Task: estimate the LDA result for Bi6WO12 in #148 (+3% shear strain between [1-100] and [11-20]).
Answer: computed energy gap 2.27 eV

Q: What does rVV10 give for CdPSeS2 in #12?
A: The lowest zone-center optical phonon frequency (negative if imaginary) is 13.60 cm^-1.

Q: What does r2SCAN give for Ga2AlP3 in I-4m2 (+0.75% biaxial strain in the (001) plane)?
A: The a-axis lattice constant is 3.889 Å, the unit cell dimension c is 16.25 Å, the crystallographic density Dx is 3.505 g/cm³, the nearest-neighbor distance averaged over all atoms is 2.368 Å, the minimum first-shell distance around P is 2.368 Å and the maximum first-shell P–neighbour separation r_max is 2.372 Å.

Task: estimate the HSE06 result for Sc3HfSb2C2 in #156.
Answer: computed energy gap 0.00 eV

Q: What does HSE06 give for Zr2InMg in #123?
A: The bulk modulus B is 79 GPa.

Task: estimate the AM05 result for wurtzite BeS in P63mc (+2% biaxial strain in the (0001) plane).
Answer: atomic volume 14.8 Å³ per atom

Q: What does CAM-B3LYP give for RbKLaYO4 in P2/m?
A: The isotropic aggregate VS is 3.048 km s⁻¹ and the Debye temperature derived from elastic moduli is 385.2 K.

Task: estimate the HSE06+D3(BJ) result for 4H-stannic sulfide in #186 (at 2 GPa).
Answer: computed energy gap 1.93 eV
Measurements on SnS2 (4-layer polytype, P63mc) at ambient pressure find a band gap of 2.22 eV (optical absorption).

Q: What does PET-MAD-S 1.6 (machine-learned potential) give for Ga5N4P in #160?
A: The atomic volume is 12.8 Å³ per atom.

Q: What does HSE06 give for ZrHfGeS6 in #156?
A: The computed Eg (direct) is 1.999 eV.

Task: estimate the WC result for AsNbO4 in #36.
Answer: computed Eg (direct) 2.365 eV

Q: What does PBEsol give for hcp Mg in P63/mmc (-3.6% uniaxial strain along [11-20], other dimensions held)?
A: The N(E) within ~0.2 eV of EF is 0.393 states/eV per atom, the average electron speed at the Fermi level is 9.313 10⁵ m/s, the ħω_p (directional average) is 7.702 eV, the orientation-averaged ρλ product is 9.618 10⁻¹⁶ Ω m² and the longitudinal stress in uniaxial tension (+) or compression (−) is -2.402 GPa.

Task: estimate the DD-r²SCANH result for tetragonal scheelite bismuth orthovanadate in #88 (+2% biaxial strain in the (001) plane, other dimensions held).
Answer: computed Eg (direct) 3.725 eV

Task: estimate the MACE-MPA-0 (machine-learned potential) result for Sn2Ge3C in #156 (-1.2% biaxial strain in the (10-10) plane).
Answer: lowest zone-center optical phonon frequency (negative if imaginary) 40.36 cm^-1

Task: estimate the r2SCAN result for barium metatantalate (BaTa2O6) in #162.
Answer: elastic stiffness constant C13 51.86 GPa, elastic stiffness constant C33 95.55 GPa, elastic stiffness constant C44 31.54 GPa, Hill-averaged Poisson ratio 0.321, longitudinal sound velocity vl (polycrystalline) 4.639 km s⁻¹ and isotropic aggregate VS 2.382 km s⁻¹

Task: estimate the HSE06 result for Ta4N3 in #139.
Answer: atomic volume 11.7 Å³ per atom

Task: estimate the HSE03 result for cubic titanium(IV) carbide (-1.5% uniaxial strain along [001]) (remark: without LO-TO splitting).
Answer: highest-frequency Γ mode without LO–TO splitting 572 cm^-1

Q: What does HSE06 give for ordered Mg0.25Hg0.75S in #121?
A: The crystallographic density Dx is 6.243 g/cm³, the nearest-neighbor distance averaged over all atoms is 2.497 Å, the a-axis lattice constant is 5.855 Å, the unit cell dimension c is 11.71 Å and the average nearest-neighbor distance at the 4-coordinate Mg site is 2.458 Å.

Task: estimate the LDA result for ZnMnSn in #129 (on the lattice of MgMnSn).
Answer: N(E) within ~0.2 eV of EF 0.850 states/eV per atom, spin polarization near the Fermi level -41.52 % and largest local magnetic moment (spin contribution) 3.324 Bohr magnetons

Task: estimate the RPA@r²SCAN result for Ti5Co in Cmmm.
Answer: formation energy from the elements -0.07 eV per atom

Q: What does LDA give for CuAl2AsTe2 in #119?
A: The bulk modulus B is 68 GPa.

Q: What does PBEsol give for Pd3WS3Se2 in #8 (remark: without LO-TO splitting)?
A: The highest-frequency Γ mode without LO–TO splitting is 397 cm^-1.

Q: What does r2SCAN give for Al3As2Sb in Cmc21?
A: The lowest zone-center optical phonon frequency (negative if imaginary) is 52.58 cm^-1, the mean κ_lat (T = 300 K) is 36.35 W m-1 K-1 and the directionally averaged lattice thermal conductivity at 300 K without isotope scattering is 36.95 W m-1 K-1.

Q: What does LAK give for YWO4 in #65 (remark: doubtful: it includes the strain energy of another functional's geometry)?
A: The formation energy from the elements is -2.90 eV per atom.